Simulation summary

- In3VO7 [R3m], -1% biaxial strain in the (0001) plane: TM theoretical band-gap energy 2.7 eV
- TaV5Rh2 [P-4m2], +2% biaxial strain in the (001) plane: r²SCAN theoretical band-gap energy 0.0 eV
- Li7TaO6 [R3]: LDA theoretical band-gap energy 4.4 eV
- Sn2In3PtSr3 [P-62m], -1% uniaxial strain along [0001]: revTPSS theoretical band-gap energy 0.0 eV
- Cd5Se4Te [R3m], +0.5% biaxial strain in the (11-20) plane: HSE06 theoretical band-gap energy 0.8 eV; vs experimental value: CdSe0.8Te0.2 (alloy, P63mc): band gap 1.56 eV (film, optical absorption)
- FeSr2AsO6 [I4/m], spins alternating (101) planes: HSE06 theoretical band-gap energy 3.3 eV
- Ga2Al2BaO7 [P63/m], at 3 GPa: LDA theoretical band-gap energy 4.1 eV
- SnTi3 [Pm-3m], +1.2% biaxial strain in the (110) plane: WC theoretical band-gap energy 0.0 eV